[LDA] Fe2CoGe [C2/m]: net spin moment = 1.30 μB/atom [experiment: Fe2CoGe (F-43m): saturation moment per atom 1.25 μB (polycrystal, 5 K, SQUID magnetometry at 5 T)]
[r2SCAN-L] KBaBi [F-43m, no. 216]: E_form = -0.82 eV per atom
[r2SCAN] Pt2AgCu5 [I4/mmm, no. 139]: ρ = 12.81 g cm⁻³, average nearest-neighbour interatomic distance = 2.624 angstrom, lattice parameter a = 5.448 angstrom, lattice parameter c = 7.126 angstrom, average Ag-site bond length (12 nearest neighbors) = 2.657 angstrom
[SCAN] BaPb2N2 [P-3m1, no. 164]: calculated lowest direct band-gap energy E_dir = 0.335 eV
[r2SCAN] TiRhNiCu [Pmmm, no. 47]: E_form = -0.50 eV per atom
[QSGW] SbPO4 [Cmcm]: calculated electronic band gap = 6.62 eV
[GW (G0W0@r2SCAN)] In3GaP3As [Amm2, no. 38], (001) biaxial strain, ε = +3%: calculated lowest direct band-gap energy E_dir = 0.896 eV
[HSE06] TiGeO4 [P21/c]: calculated electronic band gap = 3.21 eV
[HSE06] ScTaIr2 [Pm, no. 6]: atomic volume = 16.4 Å³/atom
[PBEsol] Al3As2Sb [Imm2, no. 44]: lowest Γ-point phonon frequency excluding acoustic modes (imaginary reported as negative) = 71.55 cm⁻¹
[r2SCAN] Sc2Mn2Ni3Rh [Fmmm, no. 69] (remark: without LO-TO splitting): highest-frequency Γ mode without LO–TO splitting = 289 cm⁻¹
[r2SCAN+D3(BJ)] AsSBr [P21/m, no. 11] (remark: doubtful): electron band mass = 0.39 m_0
[EV93] alpha-tungsten trioxide [P4/ncc, no. 130], uniaxial strain ε = +3% along [110]: calculated electronic band gap = 0.81 eV [experiment: unstrained WO3 (P21/c): band gap 2.8 eV (approximate)]
[HSE06] Cs2SrSn2Se3S [Cm]: mean Se NN distance = 2.679 angstrom, mean S NN distance = 2.680 angstrom
[GFN1-xTB (tight binding)] GeBi4Te7 [P-3m1, no. 164], uniaxial strain ε = -2.4% along [11-20] (remark: without LO-TO splitting): highest-frequency Γ mode without LO–TO splitting = 197 cm⁻¹
[mBEEF] GeSiC2 [R3m], +3.6% shear strain between [1-100] and [0001]: strain energy = 4.376 meV atom⁻¹, shear stress component = 4.440 GPa
[PET-OMat-S (machine-learned potential)] TiZrGe [P4/nmm, no. 129] (remark: without LO-TO splitting): highest-frequency Γ mode without LO–TO splitting = 269 cm⁻¹
[HSE06] AuGeAs2 [C2/m, no. 12]: atomic volume = 20.2 Å³/atom
[SG4] Nb3Ta2Mo2 [R-3m, no. 166], same cell size and shape as Nb3W2Mo2: calculated electronic band gap = 0.00 eV
[r2SCAN] cadmium dolomite (CdMgC2O6): static dielectric constant κ = 7.7
[PET-OMAD-S (machine-learned potential)] MgCd3S4 [P-43m, no. 215] (remark: without LO-TO splitting): highest-frequency Γ mode without LO–TO splitting = 329 cm⁻¹
[r2SCAN+D3(BJ)] KRbAl2O4 [I-4, no. 82]: electron band mass = 0.41 m_0
[WC] cubic boron arsenide [F-43m, no. 216]: atomic volume = 13.7 Å³/atom [experiment: volume 13.63 Å³/atom (diffraction)]
[PBEsol] AlSb (aluminum antimonide) [P63/mmc, no. 194], +2% biaxial strain in (0001), no Poisson relaxation: average nearest-neighbour interatomic distance = 2.885 angstrom, distance from antimony to the closest atom in its first coordination shell = 2.885 angstrom, longest Sb bond length in the first coordination shell = 2.885 angstrom